Computed values

CaBi2O5 (Pbca) by r²SCAN -> band-gap shift per unit pressure 29.6 meV/GPa, calculated band gap volume deformation potential -2.38 eV, calculated hydrostatic deformation potential of the lowest direct gap (dE/d ln V) -2.38 eV, incompressibility K 80.4 GPa
NdBi2O4I (P4/mmm) by r²SCAN (remark: 4f levels left out) -> band-gap shift per unit pressure 95.2 meV/GPa, calculated band gap volume deformation potential -5.95 eV, calculated hydrostatic deformation potential of the lowest direct gap (dE/d ln V) -6.53 eV, incompressibility K 62.5 GPa
Ag2Te (P-3m1) by r²SCAN+rVV10 -> band-gap shift per unit pressure -25.7 meV/GPa, calculated band gap volume deformation potential 0.83 eV, calculated hydrostatic deformation potential of the lowest direct gap (dE/d ln V) 0.83 eV, incompressibility K 32.3 GPa [experimental value: Ag2Te (monoclinic beta-Ag2Te, P21/c): bulk modulus 66.48 GPa (powder, 300 K, high-pressure XRD)]
Co3(PO4)2·8H2O (C2/m) by r²SCAN+U+rVV10 -> band-gap shift per unit pressure -22.1 meV/GPa, calculated band gap volume deformation potential 1.09 eV, calculated hydrostatic deformation potential of the lowest direct gap (dE/d ln V) 0.45 eV, volume scaling exponent of the magnetic moment 0.00, incompressibility K 49.2 GPa
CaAgF6 (P-1) by r²SCAN -> band-gap shift per unit pressure 9.5 meV/GPa, calculated band gap volume deformation potential -0.39 eV, calculated hydrostatic deformation potential of the lowest direct gap (dE/d ln V) -0.39 eV, volume scaling exponent of the magnetic moment -0.01, incompressibility K 40.8 GPa